Computed values

K2HgSnSe4(110) surface (space group I-42m, no. 121)
functional: r2SCAN+rVV10
remark: about 2.2 eV more on a face of like energy
electron affinity at the semilocal level: 1.81 eV
ionization potential (semilocal DFT): 3.75 eV

NaYP2O7 (space group P21/m)
functional: r2SCAN+U ΔSCF, scaled to measurement
remark: in a strongly distorted host
est. first 4f-to-5d transition energy of Ce(III) in absorption: 4.02 eV

Bi4Ge3O12 (space group I-43d, no. 220)
functional: hybrid DFT (HSE06)
computed Eg: 4.97 eV
observed: band gap 4.1 eV (eulytite, 298 K, approximate)

In3VO7 (space group Cmcm)
functional: DFT (r2SCAN)
enthalpy of formation: -2.02 eV per atom

In2GeSe (space group I-42d)
functional: hybrid DFT (HSE06)
computed direct gap Eg^dir: 0.39 eV
computed fundamental gap including spin–orbit effects: 0.30 eV
D_calc: 5.33 g cm⁻³
formation energy with respect to competing phases: 20 meV/atom

Pd13Ge2 (space group P-1)
functional: DFT (r2SCAN)
elongation ratio of the Wulff shape: 1.02
flatness of the equilibrium crystal shape: 1.01
percentage of total facet area from the dominant form in the equilibrium morphology: 15 %
mean surface energy of the equilibrium morphology: 1.45 J/m2
E_f of a 5 nm nanoparticle: -0.044 eV per atom
equilibrium morphology sphericity: 0.94

TlNiF6 (space group R-3, no. 148)
functional: hybrid DFT (HSE06)
computed Eg: 3.39 eV

MgO2 (space group Pa-3, no. 205), Li incorporated on the Mg sublattice
functional: r2SCAN, against HSE06's band edges
acceptor ionization energy: 2.18 eV
energy separation between the deepest defect level and the nearest band edge: 2.18 eV
defect luminescence band maximum: 2.70 eV
classical carrier capture barrier ΔEb: 1.23 eV

Mg2GaSbN4 (space group Pc, no. 7), Mn incorporated on the Mg sublattice
functional: r2SCAN, against HSE06's band edges
donor energy level below the bottom of the conduction band: 1.62 eV
energy separation between the deepest defect level and the nearest band edge: 1.28 eV

Nd3Ni6Ga2 (space group Im-3m, no. 229)
functional: DFT (r2SCAN)
remark: 4f moments left out
total magnetic moment per atom: 0.00 μ_B/atom

arsenopyrite-type RuSbS
functional: r2SCAN+rVV10
enthalpy of formation: -0.55 eV per atom

Ba7MgAs16S32 (space group P1, no. 1)
functional: DD-RSH-CAM with r2SCAN's spin-orbit coupling
computed Eg: 2.86 eV

Fe7Co24Pd (space group Pm-3m)
functional: DFT (r2SCAN)
enthalpy of formation: 0.01 eV per atom

Sr3CuZr4(AsO4)8(111) surface (space group P1, no. 1)
functional: DFT (PBEsol)
surface energy γ: 0.42 J/m2

Y2MgCu2 (space group P4/mbm, no. 127)
functional: DFT (r2SCAN)
mean atomic volume: 21.6 Å³/atom
observed: volume 21.76 Å³/atom (diffraction)

SrNiTeO6 (space group P312, no. 149), element: Ni
functional: PBEsol+U+V (U and V by linear response)
PBEsol+U+V band gap: 2.25 eV

Zr3Zn3N(110) surface (space group Fd-3m, no. 227)
functional: DFT (r2SCAN)
surface energy γ: 1.93 J/m2

Nb (space group Pm-3n)
functional: DFT (r2SCAN)
total magnetic moment per atom: 0.00 μ_B/atom

half-Heusler ZrPtSn
functional: hybrid DFT (HSE06)
computed Eg: 1.32 eV

Cd2Ge2AsP3 (space group C2, no. 5)
functional: derived from a search for surface states (r2SCAN)
remark: may differ on a face or cut of like energy
fraction of the bulk semilocal band gap retained at the surface: 85 %

Cu2ZnSiSeS3 (space group P1)
functional: r2SCAN+rVV10
enthalpy of formation: -0.63 eV per atom

inverse spinel Mg2SnO4 (space group Imma, no. 74)
functional: DFT (r2SCAN)
computed direct gap Eg^dir: 3.46 eV

Ca2GaSnN (space group P2_1/m, no. 11)
functional: DFT (r2SCAN)
modulus of rigidity (G): 36 GPa
E: 88 GPa

YB4 (space group P4/mbm, no. 127)
functional: DFT (r2SCAN)
mean atomic volume: 10.1 Å³/atom
observed: volume 10.16 Å³/atom (diffraction)